DFT results

| crystal | symmetry | system | experiment | method | result |
|---|---|---|---|---|---|
| CaCrMnP2 | I-4m2 | +1.5% biaxial strain in the (100) plane | - | PBEsol | lowest zone-centre optic mode frequency (negative when imaginary) 186.0 cm⁻¹ |
| Er3InC | Pm-3m | lattice parameters set to Er3InO values | - | LDA (VWN) | calculated band gap E_g 0.0 eV |
| rock-salt CaTe | Fm-3m | - | - | PBEsol | G_Hill 25.63 GPa; Young's modulus E in the Hill approximation 63.55 GPa; elastic constant C11 94.61 GPa; elastic constant C12 13.75 GPa; elastic constant C44 18.73 GPa; highest Γ-point phonon frequency of the simulation cell 171.4 cm⁻¹ |
| VAu2 | Cmcm | - | volume 15.93 Å³/atom (diffraction) | PBEsol | atomic volume 16 A^3/atom |
| Sn6As5P | Cm | - | - | rVV10 | G_Hill 19.60 GPa; Young's modulus E in the Hill approximation 49.15 GPa; highest Γ-point phonon frequency of the simulation cell 268.6 cm⁻¹; SnP–SnAs mixing energy (C2/m endmembers as reference) 2.349 meV/atom; Poisson's ratio (Voigt–Reuss–Hill average) 0.254 |
| ordered Ba0.5Sr0.5AgZn | P-3m1 | - | - | HSE06 | atomic volume 28 A^3/atom |
| Zr6Cr3Ir2Pt | Cmmm | - | - | r2SCAN | unit-cell edge length a 4.658 angstrom; b lattice parameter 13.97 angstrom; length of lattice vector c 6.532 angstrom; density ρ 10.02 g/cc; mean distance to the closest neighbouring atom 2.829 angstrom |
| MgY2SiN4 | I-42m | - | - | r2SCAN | direction-averaged hole mass m_h (harmonic mean) 1.556 mₑ |